DFT results

Compound; Symmetry; System; Theory; Remark; ω_max(Γ) [1/cm]; expt.
ScGaN2; R3m; on the lattice of InGaN2; MACE-MPA-0 (machine-learned potential); without LO-TO splitting; 535; -
orthorhombic barium fluoride; Pnma, #62; lattice fixed to that of PbF₂; PBEsol; without LO-TO splitting; 380; unstrained BaF2 (fluorite, Fm-3m): highest zone-centre phonon = 240.9 cm⁻¹ (single crystal, 300 K, Raman spectroscopy)